Simulation summary

Crystal, Space group, Case, Theory, Remark, Result, measured
ordered Mg0.375Hg0.625S, "R3m, rhombohedral", at p = 3 GPa, GGA-PBEsol, -, volume 23 Å^3/atom, -
Ti2FePd9, P4/mmm, -, GGA-PBEsol, -, density of states within about 0.4 eV of the Fermi energy 0.623 states/eV per atom; spin polarization ratio near the Fermi energy -26.71 %; G_VRH 91.38 GPa; E_Hill 238.5 GPa; elastic stiffness constant C11 284.4 GPa; elastic stiffness constant C12 161.2 GPa, -
Ti4CrPt3 intermetallic, "P4/mmm, tetragonal", lattice fixed to that of Ti4CrNi3, MVS, -, density of states within about 0.2 eV of the Fermi energy 0.962 states/eV per atom, -
aluminum bismuth selenide AlBiSe, "Cmc2_1, orthorhombic", -, r²SCAN, -, cell length a 3.586 Å; lattice parameter b 15.86 Å; c 6.256 Å; density 5.879 g/cm3; average nearest-neighbor distance ⟨dNN⟩ 2.527 Å, -
Sb2S2Te, "I4/mmm, tetragonal", -, r²SCAN+rVV10, -, density of states within about 0.2 eV of the Fermi energy 0.289 states/eV per atom, -
NbMo8 intermetallic, "I4/mmm, tetragonal", "(001) biaxial strain, ε = -0.5%", MACE-MPA-0 (machine-learned potential), -, volume 16 Å^3/atom, -
lead tin telluride PbSnTe2, "Amm2, orthorhombic", -, DFT-LDA, -, volume 31 Å^3/atom, -
BaMgZnBi2 intermetallic, "Cmc2_1, orthorhombic", -, r²SCAN, -, heat of formation -0.6 eV per atom, -
Ne, Fm-3m, -, rVV10, doubtful: two programs disagree under rVV10, volume 18 Å^3/atom, -
Hf7AlC2N2, Pmm2, at 16 GPa, GGA-PBEsol, -, calculated band gap 0.0 eV, -
Pt2TiSSe5, "Cm, monoclinic", -, HSE06+D3, -, volume 21 Å^3/atom, -
PtHf2Se4Te2, "Cm, monoclinic", -, rev-vdW-DF2, -, heat of formation -0.9 eV per atom, -
In2Al2NAs3, P3m1, -, vdW-DF-C09, -, heat of formation -0.2 eV per atom, -
ordered In0.75Ga0.25Te0.25Se0.5S0.25, "P2/m, monoclinic", shear strain of +1.5% between the [100] and [010] directions, MACE-MPA-0+D3(BJ) (machine-learned potential), -, elastic strain energy 0.391 meV atom⁻¹; shear stress component 0.290 GPa, -
Al2NiIr2CrTi2, "P-4m2, tetragonal", lattice fixed to that of Ti2CrIr2NiGa2, BEEF-vdW, -, magnetic moment 0.1 Bohr magnetons per atom, -
V4FeZn, P4/mmm, -, GGA-PBEsol, -, heat of formation 0.0 eV per atom, -
V9Nb2 intermetallic, "C2/m, monoclinic", at p = 3 GPa, GGA-PBEsol, -, calculated band gap 0.0 eV, -
silver cerium nitride Ag2CeN2, "P-3m1, trigonal", -, RPA@r²SCAN, -, heat of formation -0.2 eV per atom, -
Ge8SiC7, "P3m1, trigonal", -, GFN1-xTB (tight binding), doubtful: it relaxed to a cell whose proportions differ from the given one's by over 8%; without LO-TO splitting, highest phonon wavenumber at q = 0 (without LO–TO splitting) 1130 1/cm, -
barium scandium oxide Ba3Sc4O9, "R-3, rhombohedral", "(0001) biaxial strain, ε = -2%", GGA-PBEsol, -, cell length a 5.642 Å; c 23.93 Å; density 5.558 g/cm3; strain perpendicular to the (0001) plane 0.989 %, -
MgHg2Se3, P-3m1, -, M06-SX, -, density of states within about 0.2 eV of the Fermi energy 0.208 states/eV per atom, -
Co7Sn intermetallic, "Fm-3m, cubic", uniaxial strain ε = +2.4% along [110], GGA-PBEsol, -, density 9.558 g/cm3; average nearest-neighbor distance ⟨dNN⟩ 2.524 Å; minimum first-shell distance around Co 2.524 Å; distance from cobalt to the furthest atom in its first coordination sphere 2.590 Å; mean ε_trans -0.768 %, -
Cu7PtAu intermetallic, "Imm2, orthorhombic", +2.4% biaxial (100) strain at constant perpendicular cell length, EAM (force field), -, elastic strain energy 8.722 meV atom⁻¹; mean in-plane normal stress in the tension-positive convention 4.483 GPa, -
cobalt nickel arsenide CoNiAs, "F-43m, cubic", -, OFR2, -, density of states within about 0.2 eV of the Fermi energy 0.777 states/eV per atom; Fermi velocity averaged over the Fermi surface 3.068 10⁵ m/s; energy difference ΔE with respect to the P-62m phase -24.70 meV atom⁻¹, -
Al5In2P3As4, "R3m, rhombohedral", -, r²SCAN, -, harmonic average of the effective mass of holes over crystal directions 0.285 m0, -
Sn2In4Ag2Au3Cu, "Pmm2, orthorhombic", -, vdW-DF-C09, "doubtful: the k-mesh, or the interpolation on it, may be too coarse", density of states within about 0.4 eV of the Fermi energy 0.395 states/eV per atom, -
RuCo2Pt4Ni, P2/m, -, PBEsol+DMFT, -, largest long-lived d-shell local moment in the paramagnetic state 1.236 μB; largest instantaneous d-shell magnetic moment 1.783 μB; mass enhancement factor 2.232, -
Zr6Hf2ON, "Fm-3m, cubic", uniaxial strain ε = -1% along [110], AM05, -, density of states within about 0.2 eV of the Fermi energy 0.786 states/eV per atom, -
n-butane (C4H10), -, -, SCC-DFTB+LJ (tight binding), doubtful, harmonic average of the effective mass of holes over crystal directions 4.669 m0, -
β-GaCuO2, -, uniaxial strain ε = -0.8% along [001], HSE, -, calculated band gap 1.3 eV, "unstrained GaCuO2 (Pna21): band gap 1.47 eV (powder, diffuse reflectance absorption edge)"
AgLaSeSO8, "P3m1, trigonal", -, GGA-PBEsol, -, effective mass of electrons 0.62 m0, -
NbHfSrLiO6, "F-43m, cubic", -, GGA-PBEsol, without LO-TO splitting, highest phonon wavenumber at q = 0 (without LO–TO splitting) 910 1/cm, -